DFT results

formula & symmetry & system & theory & remark & result & experiment \\
\hline
alpha-NbO2 & I41/a & - & MACE-MPA-0 (machine-learned potential) & - & volume 12.2 Å³ per atom & volume 11.68 Å³/atom (diffraction) \\
Sb2S7 & P-1 & - & PBE0 & - & calculated band gap 2.68 eV & - \\
Ti$_6$Co$_5$Ir intermetallic & Immm, no. 71 & under uniaxial strain of +2% in the [010] direction & HSE06 & - & net magnetic moment 0.45 μB per atom & - \\
Cs2ZrClBr5 & I4mm & - & PET-OMat-S (machine-learned potential) & - & elastic constant C44 4.20 GPa; Poisson's ratio (Hill average) 0.296; longitudinal speed of sound in a polycrystal 1.795 km/s; transverse speed of sound in a polycrystal 0.966 km/s; elastic Debye temperature 94.69 K & - \\
Nb$_2$CrFe$_3$ intermetallic & P6$_3$/mmc, no. 194 & - & GGA-PBEsol & without LO-TO splitting & highest zone-center phonon frequency 329 cm⁻¹ & - \\
GaBN$_2$ & P$\bar{4}$m2, no. 115 & under uniaxial strain of +1% in the [110] direction & SCAN+rVV10 & - & calculated band gap 3.52 eV & - \\
C$_{25}$H$_{23}$NS & C2, no. 5 & - & PBEsol+D3 & doubtful: it includes the strain energy of another functional's geometry & formation energy 0.02 eV per atom & - \\
Ir$_2$NiSn intermetallic & P4/mmm, no. 123 & - & PBEsol+DMFT & - & largest lasting moment of a d shell in the paramagnet 0.151 μB; largest instantaneous moment of a d shell 1.055 μB; mass enhancement of the quasiparticles 1.185 & - \\